According to PBEsol0, ottemannite (Sn2S3) (uniaxial [010] strain of +1.5%) has a calculated E_g (direct) of 1.962 eV, an elastic strain energy of 1.248 meV atom⁻¹ and a σ (uniaxial, tension positive) of 1.140 GPa.
According to TM, alpha-Ti (+1.2% equibiaxial strain in (10-10)) has a volume of 17.4 Å³/atom. In experiments on unstrained Ti (P63/mmc), the volume is 17.66 Å³/atom (diffraction).
According to DFT-PBEsol, Pb2GeSi7 (space group Imm2) has a volume of 23.5 Å³/atom.
At the DFT-r2SCAN level, PdPt3S4 (space group C2/m) (remark: without LO-TO splitting) shows a highest optical phonon frequency at Γ of 367 1/cm.
At the HSE06+D3 level, GeIBr2 (space group C2/m, No. 12) (at p = 8 GPa) shows a calculated E_g (direct) of 2.851 eV.
At the DFT-HSE06 level, HfSi5C6 (space group R3, No. 146) (+3% biaxial strain parallel to (0001), zero out-of-plane strain) shows a calculated E_g (direct) of 3.062 eV.
According to SevenNet-0+D3(BJ) (machine-learned potential), wurtzite-derived Zn2PN3 (-1% equibiaxial strain in (010)) has an elastic strain energy of 1.996 meV atom⁻¹ and an average in-plane normal stress (+ tensile, − compressive) of -3.063 GPa.
At the PET-OMat-S+D3(BJ) (machine-learned potential) level, Zn3SSe2 (space group Cmc21, No. 36) shows a volume of 21.6 Å³/atom.